DFT results

DFT (PBEsol) gives distrontium cuprate [Immm] (-2% equibiaxial strain in (010)) a volume of 13.8 Å³/atom. In experiments on unstrained Sr2CuO3 (Immm), the volume is 14.54 Å³/atom (diffraction).

PET-MAD-S 1.6 (machine-learned potential) gives the V-Pt compound V5Pt [C2/m] a volume of 13.5 Å³/atom.